At the DFT (r2SCAN) level, RbCoCl3 (P63/mmc) shows a density of states N(E) averaged over approximately EF ± 0.4 eV of 0.166 states/eV per atom, a spin polarisation in the vicinity of the Fermi level of -87.68 % and a highest spin moment of any atom of 2.584 Bohr magnetons. When RbCoCl3 (P63/mmc) is measured, the ordered moment is 3.19 μB (for Co, give or take 0.14, the moment's component along c, at 1.5 K, by neutron diffraction, on a powder).

At the HISS level, the (010) surface of anticotunnite lithium sulfide (d_slab = 5.6 Å) shows a calculated band gap of 4.4 eV.

At the DFT (PBEsol) level, the (010) surface of PtYbGe (Pnma) (d_slab = 4.4 Å) shows a density of states N(E) averaged over approximately EF ± 0.2 eV of 2.836 states/eV per atom.

According to DFT-LDA, a Pt_Ir center in fcc iridium (sublattice concentration 1/27) (remark: doubtful: it includes the strain energy of another functional's geometry) has a ΔE_sub of 0.3 eV.

According to hybrid DFT (HSE06), the (010) surface of CoZr2S4 (Cm) (d_slab = 5.4 Å) has a calculated band gap of 0.0 eV.

According to DFT-LDA, a (010)-oriented film of Zn3CdMgTe5 (approximately 9 Å thick, indexed in the ordered unit cell, with Se on the outermost Te sites) has an ionisation energy of 5.6 eV.

At the r2SCAN+rVV10 level, the (11-20) surface of CsAcS2 (R3m) (4.4 Å film) shows an ionisation energy of 4.6 eV.

According to DFT (r2SCAN), a Ni_Co center (3-fold site) in Co2Rb5O4 (P-1) (sublattice concentration 1/8) has a total magnetic moment per cell of 19 Bohr magnetons and a highest spin moment of any atom of 2.345 Bohr magnetons.

According to DFT (r2SCAN), a Vac_Ni (q = 0) center in Ni4TiHf2Si4 (Immm) (supercell size: 33 atoms, reference: pure elements) has a formation energy of 2.0 eV.

At the PET-MAD-S 1.6 (machine-learned potential) level, the (11-20) surface of Cu2CaSrP2 (P-3m1) (d_slab = 4.0 Å) shows a specific surface energy of 1.1 J/m^2.

At the hybrid DFT (HSE06) level, a Vac_Mn (q = 0) center (site 1 of 2) in Mn3Cs2Se4 (Ibam) (36-atom host supercell) (remark: not the ground state) shows a calculated maximum gap around the Fermi energy of 2.064 eV, a total magnetic moment per cell of 53 Bohr magnetons and a highest spin moment of any atom of 4.503 Bohr magnetons.

At the hybrid DFT (HSE06) level, the (11-20) surface of CoPt2Cu2 (R3m) (5.3 Å film) shows a calculated band gap of 0.0 eV.

According to mBEEF, the (010) surface of Mg2CdZnSe4 (Cm) (10.4 Å film) has a calculated band gap of 2.8 eV.

According to HSEsol, the (10-11) surface of CrV4 (R-3m) (d_slab = 6.9 Å) has an electron work function of 3.7 eV.

According to DFT (PBEsol), SnC5Si2 (I-4) has an E_form of 0.5 eV/atom.

At the DFT (PBEsol) level, Co substituting for Fe in Mn3FeAl4 (P4/mmm) (1 in 4) (remark: doubtful) shows a total magnetic moment per cell of 24.38 Bohr magnetons.

According to DFT (PBEsol), TlNaCl4 (I41/a) has a modulus of rigidity (Hill average) of 4.89 GPa, an E_VRH of 13.48 GPa, a second-order elastic constant C11 of 33.54 GPa, a second-order elastic constant C12 of 16.10 GPa, a second-order elastic constant C13 of 11.99 GPa and a second-order elastic constant C33 of 21.99 GPa.

According to LDA (VWN), an Y_i (q = 0) center in Y4AsSe3 (Pm-3m) (32-atom host supercell) has a density of states N(E) averaged over approximately EF ± 0.4 eV of 0.472 states/eV per atom.

At the hybrid DFT (HSE06) level, the (11-20) surface of In2Cd2O5 (R3m) (d_slab = 5.3 Å) shows a mean nearest-neighbor separation of 2.093 Å, a z_max − z_min of the slab's atomic positions of 3.921 Å and a shortest nearest-neighbor distance of 2.031 Å.

According to DFT (r2SCAN), PdKH (Cmcm) has an E_form of -0.3 eV/atom.

At the DFT (r2SCAN) level, the (11-20) surface of Al2Ga3PSb4 (R3m) (d_slab = 6.4 Å) shows an ionisation energy of 5.1 eV.

At the DFT-LDA level, the (110) surface of AlNiRuNb (F-43m) (d_slab = 8.6 Å) (remark: doubtful: it includes the strain energy of another functional's geometry) shows a specific surface energy of 2.2 J/m^2.

According to r2SCAN+SOC, a Ga_Hg center (next to 4 Te) in Hg5SeTe4 (I-4) (sublattice concentration 1/15) (remark: doubtful: it includes the strain energy of another functional's geometry) has a ΔE_sub of 0.2 eV.

According to DFT (PBEsol), the (100) surface of YTi2Co2 (I4/mmm) (16.4 Å film) has an electron work function of 3.8 eV.

At the DFT (r2SCAN) level, Sn3La5I (P63/mcm) shows a density of states N(E) averaged over approximately EF ± 0.4 eV of 0.792 states/eV per atom.

According to DFT (PBEsol), a Sn_Ti center in VTiO3 (R-3) (sublattice concentration 1/8) has a total magnetic moment per cell of 0.000 Bohr magnetons and a highest spin moment of any atom of 1.596 Bohr magnetons.

According to DFT (PBEsol), the (110) surface of Ir2Sc3Mg (P4/mmm) (d_slab = 6.6 Å) has an electron work function of 3.7 eV.

According to r2SCAN+rVV10, a Cr_i (q = 0) center in CdCrO6I (P312) (27-atom host supercell) (remark: not the ground state) has a total magnetic moment per cell of 9 Bohr magnetons and a highest spin moment of any atom of 2.449 Bohr magnetons.

At the SCAN+rVV10 level, Cd4FeOSe4 (I-4) (remark: doubtful: the run may have ended in a false, metastable or unconverged electronic or spin state) shows a calculated band gap of 0.0 eV.

At the DSH level, a Vac_Al (q = 0) center (site 1 of 2) in Al2GaInN4 (P-42c) (32-atom host supercell) (remark: doubtful) shows a calculated maximum gap around the Fermi energy of 1.116 eV.

At the hybrid DFT (HSE06) level, a Vac_Zr (q = 0) center in RhZrMg2 (C2/m) (32-atom host supercell) shows a density of states N(E) averaged over approximately EF ± 0.4 eV of 0.468 states/eV per atom.

According to DFT (PBEsol), a Vac_Sb (q = 0) center in K4Ag2SbBi (Amm2) (32-atom host supercell) (remark: doubtful) has a calculated maximum gap around the Fermi energy of 0.646 eV.